Calculated properties

Calculations on Cs2SnF6 (cesium hexafluorostannate) (space group P-3m1) with rSCAN yield a volume per atom of 19 Å³ per atom.
Calculations on ordered Mg0.25Cd0.5Zn0.25O (space group Cm) (at p = 15 GPa) with PET-OMAD-S (machine-learned potential) yield a volume per atom of 10 Å³ per atom.
Calculations on ordered Al0.5In1.5NAs (space group Pm) (-2.25% uniaxial deformation along [100]) with DFT (PBEsol) yield a volume per atom of 19 Å³ per atom.
With PBE+D3(BJ), we obtain for GaAlB2N4 (space group P-6m2) (at 2 GPa) a volume per atom of 11 Å³ per atom.
Calculations on ordered Ga0.5Al0.5N (space group P3m1) ((0001) biaxial strain, ε = -0.5%) with SevenNet-l3i5 (machine-learned potential) yield a volume per atom of 11 Å³ per atom.
Calculations on face-centered cubic actinium with r2SCAN meta-GGA yield a volume per atom of 46 Å³ per atom.
Calculations on ordered NiGe0.25Si0.75 (space group Pm) (+0.75% uniaxial deformation along [001]) with MACE-MPA-0 (machine-learned potential) yield a volume per atom of 12 Å³ per atom.
Calculations on Mg16La6CrCd6 (space group Fm-3m) with DFT (PBE) yield a volume per atom of 25 Å³ per atom.
Calculations on ZrHf3C3Sn (space group P3m1) (at p = 6 GPa) with DFT (PBEsol) yield a volume per atom of 16 Å³ per atom.
Calculations on PtCuAl4 (space group P4/mmm) (at p = 4 GPa) with DFT (PBE) yield a volume per atom of 17 Å³ per atom.
When unstrained TiS (P63/mmc) is measured, the volume is 15.18 Å³/atom (diffraction). With PET-OMat-S (machine-learned potential), we obtain for NiAs-type titanium monosulfide (-0.8% uniaxial deformation along [0001]) a volume per atom of 15 Å³ per atom.
Calculations on InSi2PO8 (space group I-4m2) with vdW-DF-C09 yield a volume per atom of 10 Å³ per atom.
With r2SCAN meta-GGA, we obtain for Zr2N2O (space group I4/mmm) a volume per atom of 18 Å³ per atom.
With MACE-MPA-0 (machine-learned potential), we obtain for Ag3Cu3Sn2 (space group Pm) (-1.5% biaxial strain in the (001) plane) a volume per atom of 17 Å³ per atom.
Calculations on ordered PbS0.25Se0.75 (space group P4/mmm) (-3% uniaxial deformation along [001]) with DFT (PBEsol) yield a volume per atom of 27 Å³ per atom.
As measured, Co (P63/mmc) has a volume of 11.08 Å³/atom (diffraction). Calculations on hcp Co (space group P63/mmc) with DFT-LDA yield a volume per atom of 10 Å³ per atom.
Calculations on Cs4SeS4 (space group P-43m) ((111) biaxial strain, ε = +3%) with DFT (PBEsol) yield a volume per atom of 38 Å³ per atom.
Calculations on Li4Cd2SnGeS8 (space group Pm) (at 0.5 GPa) with DFT (PBEsol) yield a volume per atom of 21 Å³ per atom.
With DFT (PBE), we obtain for cubic strontium hafnate a volume per atom of 14 Å³ per atom.
In experiments on TaVO5 (Pnma), the volume is 16.19 Å³/atom (diffraction). With PET-OMat-S (machine-learned potential), we obtain for TaVO5 (space group Pmn2_1) a volume per atom of 13 Å³ per atom.
Measurements on AlAs (F-43m) find a volume of 22.67 Å³/atom (diffraction). Calculations on AlAs (aluminum arsenide) with MS2 yield a volume per atom of 23 Å³ per atom.
With MACE-MPA-0 (machine-learned potential), we obtain for Mn3Cd3O8 (space group C2/m) a volume per atom of 13 Å³ per atom.
Calculations on ordered Si0.5Ge0.5 (space group P-6m2) with DFT-LDA yield a volume per atom of 21 Å³ per atom.
With PET-OMat-S (machine-learned potential), we obtain for RbTlBr4 (space group P2_1/c) a volume per atom of 40 Å³ per atom.